{"formula": "rock-salt LaSe", "sg": "Fm-3m, no. 225", "xc": "MACE-MPA-0 (machine-learned potential)", "cell volume per atom [Å3/atom]": 28.4, "experiment": "volume = 27.65 Å³/atom (diffraction)"}
{"formula": "YScAl₄N₆", "sg": "Cm, no. 8", "xc": "r2SCAN meta-GGA", "cell volume per atom [Å3/atom]": 10.1}
{"formula": "PbSe", "sg": "Cmcm, no. 63", "case": "ultrathin sheet, 1 layer", "xc": "DFT (PBEsol)", "valence band maximum below the vacuum level [eV]": 4.50}
{"formula": "InBP2", "sg": "P3m1", "case": "(11-20) surface, 3.6 Å film", "xc": "MACE-MPA-0 (machine-learned potential)", "surface energy γ [J/m²]": 0.12}
{"formula": "(0 0 1)-oriented MnP-type IrSi surface", "case": "12.6 Å film", "xc": "DFT (PBEsol)", "remark": "doubtful: it includes the strain energy of another functional's geometry", "surface energy γ [J/m²]": 2.42}
{"formula": "ordered Al₀.₇₅In₀.₂₅", "sg": "I4/mmm, no. 139", "case": "Ge on the In site, 1 in 9", "xc": "DFT (PBEsol)", "unit cell dimension a [angstrom]": 4.235, "c [angstrom]": 8.200, "⟨d⟩ from the doped site to its 12 NNs [angstrom]": 2.901, "change in average atomic volume [%]": -1.187}
{"formula": "(0 1 0)-oriented Cd₂ZnSeTe₂ surface", "sg": "Imm2, no. 44", "case": "4.4 Å film", "xc": "PBE0@PBE", "computed bandgap [eV]": 3.02}
{"formula": "H₄MgCdO₄", "sg": "C2/m, no. 12", "xc": "PBE+D3(BJ)", "bulk modulus B0 [GPa]": 53}